Calculated properties

formula	space group	system	lab value	theory	remark	result
(101) La4RhPd surface	P4/mcc	thickness t = 7.1 Å	-	HSE	doubtful: it includes the strain energy of another functional's geometry	E_surf 0.76 J m⁻²
Mg4ZnSe5	R3m	(11-20) surface, 6.2 Å film	-	LDA	doubtful: it includes the strain energy of another functional's geometry	E_surf 0.63 J m⁻²
Pd3PtCu4	Im-3m	-	-	RPA@r²SCAN	-	formation energy per atom -0.18 eV atom⁻¹
BaSr2Ag6	P6/mmm	neutral Ba_Sr, vs. pure elements, 27 atoms/cell	-	PET-MAD-S 1.6 (machine-learned potential)	-	energy of formation -0.06 eV
Zr3Pd5	P4/mmm	neutral Zr_Pd (site 2 of 3), 32-atom supercell	-	r²SCAN	-	DOS within ~0.4 eV of EF 0.656 states/eV per atom
Sc5Bi2Sb2Te	C2/m	-	-	GAM	-	calculated Eg 0.00 eV
gamma-VH2	Fm-3m	W_V, site fraction 1/16	-	WC	-	DOS within ~0.4 eV of EF 0.512 states/eV per atom
TaW3Se7Te	P3m1	Mo_W (site 1 of 3), with 16.7% molybdenum	-	r²SCAN+D3(BJ)	doubtful	net spin magnetization integrated over the cell 1.674 μ_B
ordered In0.5Ga0.5As	P-4m2	neutral V_Ga, 32-atom supercell	In0.5Ga0.5As (alloy, F-43m): band gap 0.72 eV (polycrystal, 300 K, direct, n = 5e16 to 2.5e18 cm-3, photoconductivity)	r²SCAN+SOC	-	calculated widest DOS gap near the Fermi level EF 0.269 eV; calculated ε(lowest unoccupied) − ε(highest occupied) 0.000 eV
(100) Rb2CdF2Cl2 surface	I4/mmm	thickness t = 4.6 Å	-	GGA-PBEsol	-	E_surf 0.25 J m⁻²
(11-20) Hf2TaC2N surface	P3m1	thickness t = 4.8 Å	-	HSE12s	doubtful: it includes the strain energy of another functional's geometry	E_surf 3.67 J m⁻²
Mg6LaCu2	P4/mmm	Au_Mg (site 2 of 3), site fraction 1/24	-	r²SCAN	-	DOS within ~0.4 eV of EF 0.507 states/eV per atom
Ba2BiNbO6	C2/m	-	Ba2BiNbO6 (double perovskite, R-3): band gap 2.8 eV (film, 300 K, UV-vis-NIR absorption)	DD-RSH-CAM+SOC	-	calculated widest DOS gap near the Fermi level EF 3.327 eV; calculated ε(lowest unoccupied) − ε(highest occupied) 3.327 eV
stannite Cu2ZnSiTe4	I-42m	As_Si, site fraction 1/4	-	r²SCAN	-	cell length a 6.001 Å; c lattice constant 11.95 Å; average bond length at the dopant site (4 nearest neighbors) 2.729 Å; relative change in volume per atom 1.204 %
(100) Y5CS5 surface	C2/m	thickness t = 17.2 Å	-	r²SCAN+rVV10	-	vacuum work function 3.23 eV
K2H2AlOF5	Cmcm	Co_Al, site fraction 1/4	-	r²SCAN+rVV10	doubtful: it relaxed to a cell whose proportions differ from the given one's by over 8%	net spin magnetization integrated over the cell 4 μ_B; largest on-site spin moment 3.162 μ_B